La2S2Te (space group Immm); PET-OMat-S (machine-learned potential); ΔHf -2.00 eV atom⁻¹
rock-salt cadmium telluride (space group Fm-3m), +0.8% strain applied along the [001] axis; r2SCAN; D(E) averaged from about 0.2 eV below to about 0.2 eV above EF 0.413 states/eV per atom; average Fermi velocity 5.046 10⁵ m/s; E(ε) − E(0) 0.334 meV atom⁻¹; uniaxial stress σ (positive in tension) 0.591 GPa
9R-BaRuO3 (space group R-3m); r2SCAN; V/N 13.7 Å³ per atom [expt.: volume = 13.78 Å³/atom (diffraction)]
Zr3Mg2O8 (space group C2/m); SevenNet-l3i5 (machine-learned potential); ΔHf -3.01 eV atom⁻¹